Simulation summary

AlYCl$_{6}$ (space group C2) (-1% isotropic strain within the (001) plane) was studied in v2-sregTM, where its calculated lowest direct bandgap equals 4.832 eV.
SrCs$_{2}$Se$_{2}$O$_{8}$ (space group R$\bar{3}$m) was studied in DD-RSH-CAM, where its calculated lowest direct bandgap equals 8.844 eV.
Within HSE06+D3(BJ), C$_{3}$H$_{5}$N$_{3}$O$_{8}$ (space group Cmc2$_{1}$) (-1% isotropic strain within the (001) plane) is found to have a calculated lowest direct bandgap of 5.625 eV.
Within HLE17, C$_{8}$H$_{6}$S$_{2}$ (space group P2$_{1}$/c) is found to have a calculated lowest direct bandgap of 2.870 eV.
Within vdW-DF2, C6H6BrN (space group P21/m) is found to have a calculated lowest direct bandgap of 3.691 eV.
Na2Li2MgZnTe4 (space group Cm) (+1.2% uniaxial strain along [010]) was studied in PBE0, where its calculated lowest direct bandgap equals 2.621 eV.
In the lab, CdTiO3 (Pnma) shows a band gap of 2.8 eV (powder, diffuse reflectance). Within r²SCANh, cadmium titanate (space group I4/mcm) is found to have a calculated lowest direct bandgap of 3.155 eV.
MnZrO3 (space group R3c) (+0.75% biaxial strain in the (0001) plane) was studied in r²SCAN, where its calculated lowest direct bandgap equals 2.910 eV.
Within PBEsol, GaPbInF$_{6}$ (space group P312) is found to have a calculated lowest direct bandgap of 3.349 eV.
Within HSE12s, Sr$_{2}$Ca$_{2}$SiGe (space group P$\bar{4}$m2) is found to have a calculated lowest direct bandgap of 0.800 eV.
Within HSE06, TiGeO$_{4}$ (space group I$\bar{4}$) (using the SiGeO$_{4}$ cell parameters) is found to have a calculated lowest direct bandgap of 6.341 eV, a Voigt–Reuss–Hill shear modulus of 6.96 GPa, a modulus of elasticity (Hill average) of 19.12 GPa, a c$_{11}$ of 44.17 GPa, a c$_{12}$ of 5.93 GPa and a c$_{13}$ of 23.41 GPa.
CsLi$_{2}$ICl$_{2}$ (space group I$\bar{4}$2m) was studied in HSE06, where its calculated lowest direct bandgap equals 5.624 eV.